First-principles data

We ran PBEsol on InSnO3Br (#47) ((001) plane strained biaxially by +1.6%) and found that its lattice parameter along the a axis is 3.654 Å, its lattice constant b is 4.065 Å, its c-axis length is 6.565 Å, its theoretical density is 6.154 g/cm³, its ⟨d_NN⟩ is 2.133 Å and its smallest first-neighbour distance of indium is 2.000 Å.
Measurements on BaSi (Cmcm) find a = 5.028, b = 11.929, c = 4.131 Å (diffraction, on the paper's own axes). Measurements on unstrained BaSi (Cmcm) find a density of 4.433 g/cm³ (X-ray). When BaSi (Cmcm) (+1.5% biaxial strain in the (001) plane) is calculated with PBEsol, the lattice parameter along the a axis is 5.055 Å, the lattice constant b is 12.14 Å, the c-axis length is 4.064 Å, the theoretical density is 4.405 g/cm³, the ⟨d_NN⟩ is 2.930 Å and the smallest first-neighbour distance of barium is 3.392 Å.
When Pd2Au3Ag (C2/m) is calculated with r2SCAN, the lattice parameter along the a axis is 4.972 Å, the lattice constant b is 8.637 Å, the c-axis length is 4.917 Å, the theoretical density is 15.20 g/cm³, the ⟨d_NN⟩ is 2.846 Å and the lattice angle β of the conventional cell is 109.4 deg.
When MgZnHg6SeSTe6 (#160) ((0001) plane strained biaxially by +0.75%) is calculated with PBEsol, the lattice parameter along the a axis is 8.987 Å, the c-axis length is 21.80 Å, the theoretical density is 7.090 g/cm³, the ⟨d_NN⟩ is 2.644 Å, the smallest first-neighbour distance of sulfur is 2.358 Å and the longest center-to-vertex distance in the S coordination polyhedron is 2.653 Å.